First-principles data

Compound; Space group; System; Functional; Remark; Result; experiment
MgH2CdO2Cl2; P3m1; -; MACE-MPA-0 (machine-learned potential); -; E_f -1.59 eV atom⁻¹; -
SnGe3C2; P3m1; +1.6% biaxial strain in the (0001) plane; PET-OMAD-S (machine-learned potential); without LO-TO splitting; highest phonon wavenumber at q = 0 (without LO–TO splitting) 647 cm-1; -
CrB-type YGe; -; +1.6% biaxial strain in the (001) plane; rSCAN; -; cell volume per atom 23.2 Å^3/atom; -
Cd2OTe; P3m1; at 1 GPa; r²SCAN+D3(BJ); -; "density of states within about 0.2 eV of the Fermi energy 0.214 states/eV per atom; average Fermi velocity 4.117 10⁵ m/s"; -
zircon-type yttrium orthovanadate; -; -1.5% biaxial strain in the (001) plane; TM; -; cell volume per atom 13.1 Å^3/atom; unstrained YVO4 (I41/amd): volume = 13.28 Å³/atom (diffraction)
Li2IBr; I-42d; -; TASK; -; harmonic mean of the directional hole effective masses 1.844 mₑ; -
magnesium boron nitride; P4/mmm; -; HSE06; -; computed band gap E_g 1.31 eV; -
C15 TaCo2; -; -; HSE06; doubtful; cell volume per atom 13.5 Å^3/atom; volume = 12.59 Å³/atom (diffraction)
Ca2Ag3Au3Ga4; Imm2; -; rVV10; -; density of states within about 0.4 eV of the Fermi energy 0.352 states/eV per atom; -
Au2MnGeS4; I-4; -; PBEsol; doubtful: the gap is so narrow that the bands may be inverted; harmonic mean of the directional hole effective masses 0.251 mₑ; -
1T-HfS2; P-3m1; at 2 GPa; r²SCAN+rVV10; -; cell volume per atom 21.2 Å^3/atom; -
TiPt3S6Te2; P3m1; -; r²SCAN+D3(BJ); -; "theoretical density 7.327 g/cm3; average nearest-neighbor distance ⟨d_NN⟩ 2.482 angstrom; lattice parameter a 3.456 angstrom; lattice constant c 23.68 angstrom; mean bond length between the Pt site and its 6 nearest neighbours 2.530 angstrom"; -